## (111)-oriented UIr3 surface [Pm-3m], t_film = 11.6 Å
r²SCAN+SOC results
density of states N(E) averaged over approximately E_F ± 0.2 eV: 1.039 states/eV per atom

## Cr2GaN [R3m]
PBEsol results
a: 2.826 angstrom
lattice constant c: 18.61 angstrom
density ρ: 7.267 g/cm³
mean NN distance: 2.101 angstrom
minimum atomic pair distance r_min: 1.922 angstrom
lab value: Cr2GaN (P63/mmc): density 6.82 g/cm³ (theoretical density from lattice parameters)

## InAl7P6As2 [Cm], In_Al[0] defect (site 2 of 7), 32-atom supercell
HSE06 results
average outward breathing displacement of the defect's nearest neighbours: 0.125 angstrom
largest displacement magnitude among host-lattice atoms: 0.162 angstrom

## PdNb2Te4Se2 [Cm]
HSE06 results
remark: doubtful: it includes the strain energy of another functional's geometry
formation energy: -0.63 eV atom⁻¹

## Mn4Co5Ni [P4/mmm], Ni_Mn[0] defect (14-fold site), 40 atoms per supercell, pure elements as reference
r²SCAN+rVV10 results
remark: doubtful: it includes the strain energy of another functional's geometry
E_f: 0.57 eV

## (100)-oriented NbNiGe surface [Pnma], t_film = 6.2 Å
r²SCAN+rVV10 results
surface energy γ: 3.00 J m⁻²

## Sr2Ca3Zn2 [C2/m]
PBEsol results
remark: without LO-TO splitting
top zone-centre optical mode: 161 cm-1

## Mo3N2 [C2/c], neutral Mo interstitial, 30-atom cell, Mo-rich
SevenNet-0 (machine-learned potential) results
remark: doubtful: it relaxed to a cell whose proportions differ from the given one's by over 8%
E_f: 3.19 eV

## W3MoS7Se [Pm], Br substituting for S (site 6 of 7), 1 in 28
rev-vdW-DF2 results
calculated largest energy gap near the Fermi level: 0.844 eV
calculated electronic gap between occupied and empty levels: 0.000 eV

## Ni5GaAs [P4/mmm], Co_As defect, site fraction 1/4
PET-OMat-S (machine-learned potential) results
energy of substitution: 2.64 eV

## CuGeSiP3 [Cm]
BEEF-vdW results
density of states N(E) averaged over approximately E_F ± 0.2 eV: 0.055 states/eV per atom

## Ca2Ir3ZnGa4 [P-4m2], neutral C interstitial, 30-atom cell
PBEsol results
largest displacement magnitude among host-lattice atoms: 0.436 angstrom

## (100)-oriented VPd5Au2 surface [I4/mmm], t_film = 3.9 Å
PBEsol results
mean NN distance: 2.532 angstrom
film thickness (nucleus to nucleus): 3.046 angstrom
minimum atomic pair distance r_min: 2.354 angstrom

## La6IrCo [R-3], Pd substituting for Co, 1 in 4
AM05 results
remark: doubtful: it includes the strain energy of another functional's geometry
energy of substitution: -0.79 eV

## Sc4Se4TeS [C2/m]
HSE06 results
calculated bandgap energy: 1.94 eV

## Mg2WTeO8 [P2]
PBEsol results
formation energy referenced to the P2/c phases of MgWO4 and MgTeO4: -3.079 meV/atom

## EuFe2P2 [I4/mmm]
HSE06 results
calculated bandgap energy: 0.00 eV
lab value: band gap 0 eV (metallic, no gap)

## Ir3Ga2Al [P4/mmm]
r2SCAN results
density of states N(E) averaged over approximately E_F ± 0.2 eV: 0.349 states/eV per atom

## WAl5 [P-1], neutral Al vacancy (next to 9 Al and 3 W), 36-atom cell, W-rich
PET-OMAD-S (machine-learned potential) results
E_f: 1.16 eV

## (11-20)-oriented KCrSeTe surface [R3m], t_film = 7.9 Å
LDA results
magnetization M: 0.75 μB per atom

## Ta3TiV2C6 [P3m1], neutral Ta vacancy (site 3 of 3), 48-atom cell, from the pure elements
BLYP results
remark: doubtful: it includes the strain energy of another functional's geometry
E_f: 2.68 eV

## Ca3PtAl3Sn2 [P-62m], (10-10) surface, 6.3 Å film
PBEsol results
remark: doubtful
density of states N(E) averaged over approximately E_F ± 0.2 eV: 0.800 states/eV per atom

## Au3SbBi2, (100) film, about 14 Å thick ({11-20} on the underlying hexagonal axes), with Sn for the outermost Bi
HSE06 results
calculated bandgap energy: 0.00 eV

## monoclinic LaTaO4, Sn_Ta defect, x_Sn = 12.5%
r2SCAN results
a: 7.717 angstrom
b: 5.558 angstrom
lattice constant c: 7.830 angstrom
average distance from the dopant site to its 6 nearest neighbors: 2.054 angstrom
volumetric strain based on volume per atom: 0.479 %